Calculated properties

Formula	Symmetry	Case	Method	Result	lab value
SrAgBi	I41md, No. 109	-	DFT-r2SCAN	lattice constant a 4.720 Å; lattice constant c 16.99 Å; density 7.097 g/cm³; mean distance to the nearest neighbour 3.054 Å; shortest distance from Bi to its first shell of neighbours 2.775 Å; longest distance from Bi to its first shell of neighbours 2.789 Å	-
WP	I41md, No. 109	-	DFT-r2SCAN	lattice constant a 3.220 Å; lattice constant c 11.17 Å; density 12.32 g/cm³; mean distance to the nearest neighbour 2.456 Å	WP (MnP type, Pnma): density = 12.06 g/cm³ (direct density measurement)
Sc2AlN3	P-3m1, No. 164	-	DFT-r2SCAN	lattice constant a 3.091 Å; lattice constant c 7.532 Å; density 4.233 g/cm³; mean distance to the nearest neighbour 2.165 Å; shortest distance from N to its first shell of neighbours 2.109 Å; longest distance from N to its first shell of neighbours 2.221 Å	-
Ag2SiS3	Imm2	-	DFT-r2SCAN	lattice constant a 3.617 Å; lattice constant b 11.46 Å; lattice constant c 6.120 Å; density 4.452 g/cm³; mean distance to the nearest neighbour 2.263 Å; mean distance from Si to its 4 nearest neighbours 2.170 Å	Ag2SiS3 (monoclinic, P21/c): density = 4.3988 g/cm³ (calculated from X-ray cell)
LiZn2GaSe4	I-42m	-	DFT-HSE06	lattice constant a 5.760 Å; lattice constant c 11.18 Å; density 4.685 g/cm³; mean distance to the nearest neighbour 2.444 Å	-
stannite Cu2HgGeS4	I-42m	+0.5% biaxial strain in the (110) plane	DFT-r2SCAN	lattice constant a 5.510 Å; lattice constant c 10.55 Å; density 5.482 g/cm³; mean distance to the nearest neighbour 2.308 Å; shortest distance from Hg to its first shell of neighbours 2.570 Å; longest distance from Hg to its first shell of neighbours 2.573 Å	unstrained Cu2HgGeS4 (tetragonal, low-temperature modification, I-42m): density = 5.5339 g/cm³ (X-ray density); unstrained Cu2HgGeS4 (I-42m): a = 5.49 Å
Ta4Nb4NiPd3	I4mm, No. 107	under 1.5 GPa pressure	DFT-r2SCAN	lattice constant a 4.621 Å; lattice constant c 18.48 Å; density 12.39 g/cm³; mean distance to the nearest neighbour 2.716 Å; shortest distance from Nb to its first shell of neighbours 2.789 Å; longest distance from Nb to its first shell of neighbours 3.298 Å	-
KSeO4	P-1, No. 2	-	DFT-PBEsol	lattice constant a 5.315 Å; lattice constant b 6.124 Å; lattice constant c 6.974 Å; density 2.864 g/cm³; mean distance to the nearest neighbour 1.775 Å	-
Ag2HgGeS2Se2	Fmm2, No. 42	-	DFT-r2SCAN	lattice constant a 8.065 Å; lattice constant b 8.295 Å; lattice constant c 11.88 Å; density 5.943 g/cm³; mean distance to the nearest neighbour 2.397 Å	-
CoNi2	I4/mmm, No. 139	biaxial ε∥ = -0.5%, (001) plane	DFT-r2SCAN	lattice constant a 2.435 Å; lattice constant c 10.63 Å; density 9.293 g/cm³; mean distance to the nearest neighbour 2.435 Å; shortest distance from Ni to its first shell of neighbours 2.435 Å; longest distance from Ni to its first shell of neighbours 2.479 Å	-
AgNi2AlO4	I-42m	-	DFT-r2SCAN	lattice constant a 4.884 Å; lattice constant c 7.798 Å; density 5.647 g/cm³; mean distance to the nearest neighbour 1.886 Å; shortest distance from Ag to its first shell of neighbours 2.333 Å; longest distance from Ag to its first shell of neighbours 2.333 Å	-
chalcopyrite CuGaTe2	-	-	DFT-HSE06	lattice constant a 6.063 Å; lattice constant c 12.03 Å; density 5.835 g/cm³; mean distance to the nearest neighbour 2.607 Å; shortest distance from Te to its first shell of neighbours 2.595 Å; longest distance from Te to its first shell of neighbours 2.642 Å	a = 6.013, c = 11.93 Å (chalcopyrite, 298 K), density = 5.99 g/cm³ (chalcopyrite)
TlNbOBr4	C2, No. 5	-	r2SCAN+rVV10	lattice constant a 13.07 Å; lattice constant b 3.971 Å; lattice constant c 7.656 Å; density 5.553 g/cm³; mean distance to the nearest neighbour 2.439 Å; β of the conventional cell 107.6 °	a = 13.049, b = 4.027, c = 7.706 Å (crystal structure determination, on the paper's own axes)
In4AlPAs4	Imm2, No. 44	-	DFT-HSE06	lattice constant a 4.225 Å; lattice constant b 4.225 Å; lattice constant c 29.93 Å; density 5.079 g/cm³; mean distance to the nearest neighbour 2.569 Å; shortest distance from In to its first shell of neighbours 2.568 Å	-
Ni2SnSb	P-6m2, No. 187	biaxial ε∥ = -1.2%, (0001) plane	DFT-r2SCAN	lattice constant a 3.891 Å; lattice constant c 5.129 Å; density 8.837 g/cm³; mean distance to the nearest neighbour 2.559 Å; shortest distance from Sn to its first shell of neighbours 2.595 Å; longest distance from Sn to its first shell of neighbours 2.595 Å	-
Sr2InRh3O8	R3m, No. 160	-	DFT-HSE06	lattice constant a 6.273 Å; lattice constant c 17.31 Å; density 6.138 g/cm³; mean distance to the nearest neighbour 2.101 Å; mean distance from Sr to its 4 nearest neighbours 2.439 Å	-
Zn6S5Te	Cm	-	DFT-r2SCAN	lattice constant a 20.24 Å; lattice constant b 3.902 Å; lattice constant c 6.749 Å; density 4.492 g/cm³; mean distance to the nearest neighbour 2.353 Å; β of the conventional cell 109.4 °	-
In2AlBi3	Cm	-	DFT-PBEsol	lattice constant a 6.480 Å; lattice constant b 5.997 Å; lattice constant c 8.815 Å; density 8.774 g/cm³; mean distance to the nearest neighbour 2.974 Å; β of the conventional cell 102.5 °	-
Cd2Si2P3Sb	C2, No. 5	-	DFT-r2SCAN	lattice constant a 12.18 Å; lattice constant b 5.809 Å; lattice constant c 5.922 Å; density 4.425 g/cm³; mean distance to the nearest neighbour 2.372 Å; β of the conventional cell 117.4 °	-
fct CoPt	-	uniaxial strain ε = -1.2% along [110]	DFT-r2SCAN	lattice constant a 2.669 Å; lattice constant c 3.741 Å; density 15.83 g/cm³; mean distance to the nearest neighbour 2.644 Å; shortest distance from Co to its first shell of neighbours 2.644 Å; longest distance from Co to its first shell of neighbours 2.671 Å	unstrained CoPt (P4/mmm): a = 2.691, c = 3.684 Å (diffraction); unstrained CoPt (phase not stated): density = 15.74 g/cm³ (annealed, partially ordered)
Pt3Rh	Pm-3m	-	DFT-r2SCAN	lattice constant a 3.906 Å; density 19.18 g/cm³; mean distance to the nearest neighbour 2.762 Å; shortest distance from Pt to its first shell of neighbours 2.762 Å; longest distance from Pt to its first shell of neighbours 2.762 Å	-
V2MoO8	Cmm2, No. 35	uniaxial strain ε = -1.5% along [010]	DFT-r2SCAN	lattice constant a 3.659 Å; lattice constant b 18.86 Å; density 3.736 g/cm³; mean distance to the nearest neighbour 1.718 Å; shortest distance from Mo to its first shell of neighbours 1.689 Å; longest distance from Mo to its first shell of neighbours 1.890 Å	V2MoO8 (Cmm2): a = 3.62, b = 19.4, c = 4.13 Å (diffraction, on the paper's own axes)
SnZnSeTe	P63mc, No. 186	-	r2SCAN+rVV10	lattice constant a 4.061 Å; lattice constant c 16.65 Å; density 5.454 g/cm³; mean distance to the nearest neighbour 2.628 Å	-
PtS	P42/m	-1.5% biaxial strain in the (001) plane	DFT-HSE06	lattice constant a 6.335 Å; lattice constant c 6.682 Å; density 11.25 g/cm³; mean distance to the nearest neighbour 2.310 Å; shortest distance from S to its first shell of neighbours 2.300 Å; longest distance from S to its first shell of neighbours 2.336 Å	unstrained PtS (P42/mmc): density = 10.25 g/cm³
ordered Mg0.5Cd0.5S	R3m, No. 160	biaxial ε∥ = -0.75%, (0001) plane	DFT-r2SCAN	lattice constant a 4.049 Å; lattice constant c 20.09 Å; density 3.507 g/cm³; mean distance to the nearest neighbour 2.466 Å; shortest distance from Mg to its first shell of neighbours 2.439 Å; longest distance from Mg to its first shell of neighbours 2.459 Å	-
CsRb2InBr3Cl	Pm	-	DFT-r2SCAN	lattice constant a 8.382 Å; lattice constant b 4.893 Å; lattice constant c 8.441 Å; density 3.516 g/cm³; mean distance to the nearest neighbour 3.321 Å; β of the conventional cell 108.8 °	-
chalcopyrite MgGeP2	-	-	DFT-r2SCAN	lattice constant a 5.765 Å; lattice constant c 10.62 Å; density 2.991 g/cm³; mean distance to the nearest neighbour 2.384 Å; mean distance from P to its 4 nearest neighbours 2.436 Å	MgGeP2 (sphalerite, F-43m): density = 2.92 g/cm³ (298 K, X-ray)
AgTlI2	I4/mcm, No. 140	-	DFT-HSE06	lattice constant a 8.486 Å; lattice constant c 7.818 Å; density 6.678 g/cm³; mean distance to the nearest neighbour 3.090 Å; shortest distance from Tl to its first shell of neighbours 3.685 Å; longest distance from Tl to its first shell of neighbours 4.243 Å	a = 8.35, c = 7.66 Å (300 K, X-ray diffraction)
Hf3ZrN	Pm-3m, No. 221	-	DFT-r2SCAN	lattice constant a 4.500 Å; density 11.67 g/cm³; mean distance to the nearest neighbour 2.436 Å	-
Cu2CrS4	I-42m, No. 121	-	r2SCAN+rVV10	lattice constant a 5.217 Å; lattice constant c 9.947 Å; density 3.771 g/cm³; mean distance to the nearest neighbour 2.161 Å; mean distance from Cu to its 4 nearest neighbours 2.250 Å	-
ordered Ga0.75Al0.25Sb	Amm2, No. 38	uniaxial strain ε = -1.2% along [001]	DFT-HSE06	lattice constant a 4.367 Å; lattice constant b 8.728 Å; lattice constant c 12.13 Å; density 5.194 g/cm³; mean distance to the nearest neighbour 2.656 Å; shortest distance from Ga to its first shell of neighbours 2.654 Å	-
CuAuSn	I4/mmm, No. 139	-	DFT-r2SCAN	lattice constant a 4.121 Å; lattice constant c 12.78 Å; density 11.60 g/cm³; mean distance to the nearest neighbour 2.684 Å	-